Q: What does HSE06 give for Sn2HfSiO6 (space group R3) (remark: doubtful: it includes the strain energy of another functional's geometry)?
A: The E_form is -2.38 eV per atom.

Q: What does sX-LDA give for LuNbN2 (space group P6_3/mmc)?
A: The calculated min. direct gap is 0.624 eV.

Q: What does WC give for TiPdGe (space group P-62m) (+2% axial strain in the [1-100] direction)?
A: The density of states within about 0.2 eV of the Fermi energy is 0.500 states/eV per atom.

Q: What does PET-OMat-S (machine-learned potential) give for TiMn4Mo (space group F-43m)?
A: The wavenumber of the lowest-lying optical phonon at the Brillouin zone centre (negative if imaginary) is 121.3 cm-1.

Task: estimate the PET-MAD-S 1.6 (machine-learned potential) result for WInCl6 (space group F-43m).
Answer: V/N 28.8 A^3/atom

Task: estimate the r2SCAN+D3(BJ) result for C8H6BrN3O2 (space group P-1) ((001) in-plane biaxial strain of +1.2%) (remark: doubtful).
Answer: electron band mass 4.98 m_e

Q: What does PBEsol give for Hg8SeTe7 (space group Pmm2) ((001) in-plane biaxial strain of -1.2%)?
A: The strain energy is 1.145 meV atom⁻¹ and the mean biaxial stress (tension positive) is -0.462 GPa.

Q: What does r²SCAN give for Ga4As3Bi (space group P-43m)?
A: The energy per atom referenced to the Amm2 atomic arrangement is -4.022 meV atom⁻¹.

Q: What does PBEsol give for Sr2AgO2Br (space group R-3m) (remark: doubtful)?
A: The harmonic mean of the directional hole effective masses is 5.089 m_e.

Task: estimate the MACE-MPA-0 (machine-learned potential) result for ScAgZnAl (space group F-43m).
Answer: G_VRH 28.10 GPa, VRH Young's modulus 75.88 GPa, elastic stiffness constant C11 99.87 GPa, elastic stiffness constant C12 76.75 GPa, elastic stiffness constant C44 50.16 GPa and Poisson's ratio (Voigt–Reuss–Hill average) 0.350

Q: What does PBEsol give for CoPtNi2Si4 (space group Fmm2) (100% unlike-species pairs, I4mm ordering) (remark: doubtful: it relaxed to a cell whose proportions differ from the given one's by over 8%)?
A: The V/N is 11.9 A^3/atom.

Q: What does PBEsol give for InAlTe2 (space group R-3m)?
A: The V/N is 27.3 A^3/atom.

Task: estimate the r²SCAN result for Mo5Re (space group C2/m).
Answer: density of states within about 0.2 eV of the Fermi energy 0.720 states/eV per atom

Q: What does LDA give for RbPrS2 (space group R-3m) ((0001) biaxial strain, ε_∥ = +1.5%, ε_⊥ = 0)?
A: The density of states within about 0.2 eV of the Fermi energy is 2.885 states/eV per atom, the Fermi-surface average of v_F is 0.314 10⁵ m/s, the spin polarization near E_F is 100 % and the maximum local spin moment is 2.012 μ_B.

Task: estimate the r²SCAN result for Mg2Ga2O5 (space group P6_3/mmc) (lattice parameters set to Mg2In2O5 values).
Answer: reflectivity at 589 nm 14.41 %, index of refraction n for 589 nm light 2.217, imaginary part of the refractive index at 589 nm 0.108, index of refraction n for 193 nm light 2.069 and imaginary part of the refractive index at 193 nm 0.616

Task: estimate the BEEF-vdW result for LaCoSn6 (space group P4/mmm).
Answer: V/N 27.5 A^3/atom

Task: estimate the PBEsol result for Mn2IrCo2CuAl2 (space group P-4m2) (100% unlike-species pairs, P-4m2 ordering).
Answer: magnetic moment 1.00 μB/atom

Q: What does WC give for AuPd3 (space group Cmmm)?
A: The density of states within about 0.2 eV of the Fermi energy is 1.486 states/eV per atom and the Fermi-surface average of v_F is 2.762 10⁵ m/s.

Q: What does rMS-RPBEl give for AuCl3 (space group P2_1/c)?
A: The calculated min. direct gap is 1.602 eV.

Q: What does r²SCAN give for Rh3Zn2Sb (space group P-3m1) (-0.8% axial strain in the [11-20] direction)?
A: The mean strain normal to the load axis is 0.512 %.

Q: What does LDA give for Zr2ZnAl (space group P4/mmm) (remark: without LO-TO splitting)?
A: The ω_max(Γ) is 305 cm-1.

Q: What does LAK give for TiO2 (space group P6_3/mmc) (P = 2 GPa)?
A: The calculated min. direct gap is 3.966 eV.
Experiment gives TiO2 (anatase, I41/amd) at ambient pressure a smallest direct gap of 3.98 eV (experiment quoted from earlier work).

Q: What does rSCAN give for HgCd4S5 (space group I-4)?
A: The calculated min. direct gap is 1.133 eV.

Q: What does PET-OMat-S (machine-learned potential) give for Mg2BO3F (space group R-3c)?
A: The compression modulus is 74 GPa.

Task: estimate the r²SCAN result for γ-Ca2SiO4.
Answer: V/N 13.8 A^3/atom
Measurements on it find a volume of 14.02 Å³/atom (diffraction).

Q: What does PBEsol give for Ca2Pt2Al (space group Immm) (+0.75% uniaxial strain along [001])?
A: The density of states within about 0.2 eV of the Fermi energy is 0.431 states/eV per atom, the strain energy is 0.257 meV atom⁻¹ and the uniaxial stress (+ tensile, − compressive) is 0.634 GPa.

Q: What does PBEsol give for InBP2 (space group P3m1)?
A: The V/N is 17.7 A^3/atom.

Task: estimate the r2SCAN+rVV10 result for BiAs2InSe2Te4 (space group Pm).
Answer: ρ 6.472 g/cm³, nearest-neighbor distance averaged over all atoms 2.779 Å, lattice parameter along the a axis 7.339 Å, lattice constant b 4.094 Å, c-axis length 19.75 Å and cell angle beta (conventional cell) 99.01 degrees

Q: What does optPBE-vdW give for SrAg2SnS3Se (space group P1) (uniaxial [010] strain of +1.5%, laterally clamped) (remark: doubtful: the gap is so narrow that the bands may be crossed or inverted)?
A: The calculated min. direct gap is 0.755 eV.

Q: What does Stillinger-Weber (force field) give for Cd3Zn2S2Te3 (space group Imm2) (remark: without LO-TO splitting)?
A: The ω_max(Γ) is 405 cm-1.

Task: estimate the MACE-MPA-0 (machine-learned potential) result for CrNi2Al (space group Pm-3m) (remark: not the ground state).
Answer: V/N 12.2 A^3/atom

Task: estimate the rev-vdW-DF2 result for Sn2Pt3SSe9 (space group Cm).
Answer: E_form -0.39 eV per atom